Simulation summary

formula; space group; system; lab value; theory; remark; result
trigonal ZrSiC2; P3m1; Ga substituting for Si (Ga_Si) (site 2 of 2), substituted fraction x = 1/8; -; r²SCAN; -; ΔE_sub 1.83 eV
Si2GeSn; P3m1; neutral H interstitial, 32-atom cell; -; r²SCAN; -; maximum host-atom displacement 0.741 Å
monoclinic Pd2Ni3 intermetallic; C2/m; -; -; GGA-PBEsol; -; net magnetic moment μ 0.55 μB per atom
tetragonal BaCu2Se2 (barium copper selenide); I4/mmm; neutral antisite Cu on the Se sublattice (Cu_Se), supercell size: 25 atoms, reference: pure elements; -; PET-MAD-S 1.6+D3(BJ) (machine-learned potential); -; formation enthalpy 3.37 eV
orthorhombic ZrSnSiGeO8; Pmmm; -; -; mBJ; -; conduction-band effective mass 0.53 m_e
trigonal CdHgSe2 (cadmium mercury selenide); P3m1; -; -; GGA-PBE; -; volume 30.4 Å^3/atom
rhombohedral Al2NP(11-20) slab; R3m; 3.4 Å slab; -; r²SCAN; -; CBM depth below vacuum 2.99 eV
trigonal K3NaCr2O8 (potassium sodium chromium oxide); P-3m1; -; a = 5.857, c = 7.521 Å (diffraction); GGA-PBE; -; "cell length a 5.944 Å; lattice parameter c 7.618 Å"
tetragonal Ag2AlGaTe4 (silver aluminum gallium telluride); I-4; -; -; PET-OMAD-S (machine-learned potential); -; bulk modulus K 47 GPa
orthorhombic NbTiO4 (niobium titanium oxide); Cmmm; (010) face, 3.4 Å slab; -; GGA-PBE; -; "average nearest-neighbour interatomic distance 1.953 Å; geometric slab thickness excluding atomic radii 2.551 Å; min. internuclear distance 1.942 Å"
orthorhombic TiVO4 (titanium vanadium oxide); Cmmm; neutral antisite vanadium on the Ti sublattice, supercell size: 24 atoms, reference: pure elements; -; r²SCAN; doubtful: it includes the strain energy of another functional's geometry; formation enthalpy 1.74 eV
GaAl4Sb5; Imm2; (100) surface, 8.7 Å film; Al0.8Ga0.2Sb (alloy, F-43m): band gap 1.49 eV (300 K, cast ingot, p-type 8.6e17 to 2.8e18 cm-3, optical); GGA-PBEsol; -; calculated energy gap 0.63 eV
tetragonal LuTiSi (lutetium titanium silicide); P4/nmm; neutral Ti vacancy (V_Ti), supercell size: 24 atoms, reference: pure elements; -; MACE-MPA-0 (machine-learned potential); -; formation enthalpy 1.97 eV
rhombohedral SnCSi6(11-20) slab; R3m; 3.7 Å slab; -; r²SCAN+rVV10; -; ionization potential 4.82 eV
monoclinic PdPt3Ge2Si2; Pm; -; -; GGA-PBEsol; -; "D(E) averaged from about 0.4 eV below to about 0.4 eV above E_F 0.259 states/eV per atom; E_mix (ref. Pt2GeSi and Pd2GeSi, both Pmn21) -11.76 meV/atom"
tetragonal Sn2Si3Ge5; I-4m2; Al substituting for Si (Al_Si) (site 2 of 2), substituted fraction x = 1/9; -; GGA-PBEsol; -; ΔE_sub 0.05 eV